Computed values

| crystal | symmetry | case | functional | remark | result | experiment |
|---|---|---|---|---|---|---|
| BaLaCuSe3 | Pnma | - | r²SCAN+rVV10 | - | mean specific surface energy of the Wulff polyhedron 0.66 J/m²; area fraction of the dominant facet family in the Wulff shape 37 %; ECS flatness 1.166; Wulff shape elongation 1.05; sphericity Ψ of the equilibrium particle shape 0.92; 5 nm particle formation energy -1.740 eV/atom | - |
| LaAu (001) surface | Pnma | - | r2SCAN | - | surface energy per unit area 0.92 J/m² | - |
| Pd3AuSn2 | P-3m1 | - | r2SCAN | - | incompressibility 138 GPa | - |
| LiCd2InS4 | Cm | - | HSE06 | - | atomic volume 24.3 Å³/atom | - |
| defect chalcopyrite CdGa2Se4 | I-4 | - | HSE06 | - | calculated Eg (direct) 2.44 eV; calculated SOC-corrected band gap 2.29 eV | smallest direct gap 2.41 eV (direct, optical absorption), band gap 2.43 eV (single crystal, photoelectric measurements) |
| monoclinic MnV2O6 | - | - | HSE06 | - | calculated VBM–CBM gap 1.98 eV | band gap 1.31 eV (powder, diffuse reflectance) |
| LiGdCuTe4 | P4/nmm | - | r²SCAN+rVV10 | the magnetic order is undecided | largest atom-resolved magnetic moment 7.06 μ_B; magnetization 0.00 T; spin polarization ratio at the Fermi energy (absolute value) 0.00 %; energy by which FM order is favored over the best competing order -4 meV per magnetic atom | - |
| CaPtCu (210) surface | Pnma | - | r²SCAN+rVV10 | - | surface energy per unit area 1.23 J/m² | - |
| chalcopyrite MgSnAs2 (110) surface | - | against: GaAs | band alignment in G0W0 (on r²SCAN's bands) | - | limiting band-offset barrier for carriers from GaAs (G₀W₀) -0.32 eV | - |
| ZrSnS3 | Pnma | - | HSE06+D3 | - | calculated VBM–CBM gap 1.28 eV | band gap 1.21 eV (powder, optical measurement) |
| CaNi2Si | P63/mmc | - | r2SCAN | - | formation enthalpy -0.55 eV/atom | - |
| Mg2ZrSn (103) surface | P4/nmm | - | r2SCAN | - | work function φ 3.63 eV | - |
| orthorhombic Y2TiO5 | Pnma | - | r2SCAN | - | Wulff shape elongation 1.115; ECS flatness 1.25; area fraction of the dominant facet family in the Wulff shape 52 %; mean specific surface energy of the Wulff polyhedron 1.06 J/m²; 5 nm particle formation energy -3.619 eV/atom; sphericity Ψ of the equilibrium particle shape 0.86 | - |
| Ag2MoBr6 | P-31c | - | r²SCAN+rVV10 | - | largest atom-resolved magnetic moment 1.76 μ_B; magnetization 0.10 T; energy by which FM order is favored over the best competing order 28 meV per magnetic atom | - |
| SrPdAs | P63/mmc | - | r2SCAN | - | crystal density 6.28 g/cm3; signed distance to the hull of all other phases (positive above) -47 meV/atom; cohesive energy (E_coh) 4.00 eV/atom; total DOS at the Fermi energy 0.60 per eV per atom | - |
| RbNa2Bi (001) surface | Pmmn | - | r²SCAN+rVV10 | - | surface energy per unit area 0.34 J/m² | - |
| CaLu2O4 | Pnma | Mg_i defect | r2SCAN | - | binding energy of a single interstitial Mg atom -4.96 eV; insertion voltage for a single Mg atom -2.48 V; ΔV_rel(Mg_i) 11.0 Å3; M_tot(host cell + one Mg atom) − M_tot(host cell) 2 μ_B | - |
| Au8Sc7NbS16 | C2/m | - | r2SCAN | - | calculated VBM–CBM gap 0.19 eV | - |
| HfNi2Si2 | I4/mmm | - | r2SCAN | - | total magnetic moment per atom 0.00 μB/atom | - |
| Sr3Al2As4 | C2/c | C_As defect | the study of a defect (r²SCAN+rVV10, against HSE06's band edges, with one trapped carrier's self-interaction removed) | - | energy of formation of the defect with the Fermi energy at the gap centre, in the growth limit that favours it 1.81 eV | - |
| Ca2Ag5Zn5 | Pmmm | - | r2SCAN | - | atomic volume 18.8 Å³/atom | - |
| NdAsO4 | P21/c | - | r2SCAN | 4f moments left out | total magnetic moment per atom 0.00 μB/atom | - |
| SrTa4O11 | P6322 | - | r2SCAN | - | E_f(V_O) at the surface 5.38 eV | - |
| Mg2CdZnS4 | I-42m | neutral Zn vacancy, Zn-rich | r²SCAN+rVV10 | - | formation enthalpy 4.92 eV | - |
| GaVO4 | Cmcm | - | r²SCAN+U | - | formation enthalpy -2.26 eV/atom | - |
| LiNbO3-type MgSnO3 | - | - | r²SCAN+rVV10 | - | calculated VBM–CBM gap 3.21 eV | MgSnO3 (phase not stated): optical gap 3.38 eV (film, direct allowed, spray-deposited from 1:1 Mg:Sn solution, annealed at 500 C, Tauc plot) |
| Ti2VMo2 (11-20) surface | R-3m | - | r2SCAN | - | adsorption energy of the undissociated H2O molecule with the r²SCAN meta-GGA -0.97 eV | - |
| Lu2Si2O7 | P43212 | - | HSE06 | - | calculated VBM–CBM gap 7.03 eV | Lu2Si2O7 (C2/m): optical gap 7.15 eV (10 K, exciton peak in synchrotron VUV luminescence excitation) |
| Ba2Cu2ThTe5 | C2/m | - | r2SCAN | - | G 20 GPa; modulus of elasticity 52 GPa | - |
| CdGe2O5 | P-1 | - | r2SCAN | - | crystal density 6.21 g/cm3; signed distance to the hull of all other phases (positive above) 12 meV/atom; cohesive energy (E_coh) 4.55 eV/atom | - |
| GaB15Se16 | Cm | - | r²SCAN+D4 | - | incompressibility 47 GPa | - |
| CaSn3S4 | Cm | - | r²SCAN+rVV10 | - | formation enthalpy -0.94 eV/atom | - |